zinc-blende ZnS [F-43m], at 2 GPa
functional: HSE06@PBE
calculated minimum direct band gap: 3.292 eV
measured: ZnS (cubic, F-43m) at ambient pressure: band gap 3.68 eV (298 K)

GePbCSn [P3m1], +3% biaxial strain in the (0001) plane, other dimensions held
functional: PET-OMat-S (machine-learned potential)
E(ε) − E(0): 16.45 meV per atom
average of the two in-plane principal stresses (tension taken as positive): 3.339 GPa

ordered Cd$_{0.25}$Zn$_{0.75}$S [P3m1]
functional: revPBE+D3(BJ)
hole effective mass (harmonic mean over directions): 0.508 m₀

Mn$_6$GaSnC$_2$ [P4/mmm]
functional: WC
magnetic moment: 0.68 μ_B/atom

alpha-cristobalite SiO2 [P41212], +0.75% biaxial strain in the (001) plane
functional: DFT-PBEsol
relative change in the (001) interplanar spacing: 0.272 %

CoP [P6$_3$/mmc]
functional: DFT-r2SCAN
mass per unit volume: 6.372 g/cm3
mean nearest-neighbour distance: 2.279 angstrom
lattice parameter along the a axis: 3.345 angstrom
unit-cell edge length c: 4.835 angstrom
P-site bond length averaged over the 6 nearest neighbours: 2.279 angstrom
measured: CoP (MnP type, Pnma): density 6.24 g/cm³

TiTe$_2$, two-dimensional (2D) nanosheet
functional: DFT-PBE
remark: without LO-TO splitting
highest phonon wavenumber at q = 0 (without LO–TO splitting): 261 cm-1

TaSi4CGe4 [Cm]
functional: PET-MAD-S 1.6 (machine-learned potential)
bulk elastic modulus: 88 GPa

rock-salt ZrN [Fm-3m], +0.75% biaxial strain in the (001) plane
functional: DFT-PBE
mass per unit volume: 7.125 g/cm3
mean nearest-neighbour distance: 2.289 angstrom
shortest Zr nearest-neighbour distance: 2.289 angstrom
largest Zr–ligand distance in the first coordination shell: 2.314 angstrom
relative change in the (001) interplanar spacing: -0.330 %
measured: unstrained ZrN (Fm-3m): density 7.1 g/cm³

Ag2NiSn [F-43m]
functional: WC
density of states within about 0.2 eV of the Fermi energy: 0.442 states/eV per atom
⟨v$_F$⟩: 7.559 10⁵ m/s

CsO [Immm]
functional: vdW-DF-C09
cell volume per atom: 24.1 A^3/atom
measured: volume 26.11 Å³/atom (diffraction)

In$_2$BAlN$_4$ [Cm]
functional: DFT-PBE
B-site bond length averaged over the 4 nearest neighbours: 1.750 angstrom